Calculated properties

1. SrBi4O6Br2 (I4/mmm): GGA-PBEsol calculated E_gap 0.00 eV
2. Ba2 In1 P2 (Cmc2_1), biaxially strained by +1.5% in the (001) plane: HSE06 calculated E_gap 0.00 eV
3. RbLiH2Br2Cl2 (C2), C2 order with 22% unlike pairs: HSE06 calculated E_gap 5.76 eV
4. Hg1 Se1 Te4 Zn4 (P1): r2SCAN0 calculated E_gap 2.47 eV
5. Ge1 Pt4 Si2 Sn1 Zr4 (Pm): LDA calculated E_gap 1.17 eV
6. cubic CaTiO3 (Pm-3m): revTPSS calculated E_gap 2.02 eV [expt.: CaTiO3 (Pnma): band gap = 3.5 eV (approximate value)]
7. Fe4 Mn1 Ti1 (F-43m), under +2.25% shear between [001] and [110]: PBEsol+DMFT calculated E_gap 0.00 eV
8. Hf1 O5 Y2 (Cmcm), +2.4% biaxial strain parallel to (001), zero out-of-plane strain: PBE0@PBE calculated E_gap 6.44 eV
9. ZrSeS (P-4m2), -0.5% uniaxial strain along [100]: r²SCAN calculated E_gap 0.36 eV [expt.: unstrained ZrSeS (alloy, P-3m1): band gap = 1.32 eV (optical absorption)]
10. A15-type V3Ge: LDA calculated E_gap 0.00 eV [expt.: band gap = 0 eV (A15, a metal, no gap)]
11. Ga1 Hf2 Si2 (Immm): r²SCAN calculated E_gap 0.00 eV
12. Ag2 S3 Ti1 (Cmc2_1): MS-B86bl calculated E_gap 0.77 eV
13. Ni1 Ti7 (Im-3m): r²SCAN calculated E_gap 0.00 eV
14. Al2 As5 Ga5 Sb2 (R3m), uniaxial strain ∥ [0001]: +1.5%: HSE06 calculated E_gap 0.32 eV
15. Cd3 Pb1 Se1 Te3 (P3m1): HSE06 calculated E_gap 1.26 eV
16. Ag3 In2 (C2/m): r2SCAN+SOC calculated E_gap 0.00 eV
17. As1 Ti1 W1 (P-62m): MS-B86bl calculated E_gap 0.00 eV
18. N2 Sc4 Te3 (Pnma), uniaxial strain ∥ [100]: +3%: HSE06 calculated E_gap 1.63 eV
19. C18H12N2S2 (C2): HSEsol calculated E_gap 3.77 eV
20. Mg1 S5 Se1 Zn5 (P3m1): HSEsol calculated E_gap 2.64 eV
21. KBiZr2O6 (R3): HSE12s calculated E_gap 5.13 eV
22. Co1 Ge3 Pd2 Ti3 (Amm2), biaxially strained by +0.5% in the (001) plane: GGA-PBEsol calculated E_gap 0.00 eV
23. ordered Hg0.5Mg0.5Se (Pmmn): vdW-DF2 calculated E_gap 0.00 eV
24. Nb2Se3 (P21/m): r²SCAN calculated E_gap 0.00 eV [expt.: band gap = 0 eV (a metal, no gap)]